Computed values

We ran MEAM (force field) on Mn2CoNi in P4/mmm (remark: doubtful: it relaxed to a cell whose proportions differ from the given one's by over 8%) and found that its volume is 11 Å³/atom.
Experimentally, YAlO3 (P63/mmc) has a volume of 12.34 Å³/atom (diffraction). We ran DFT (PBEsol) on YAlO3 (yttrium orthoaluminate) in R-3c and found that its volume is 10 Å³/atom.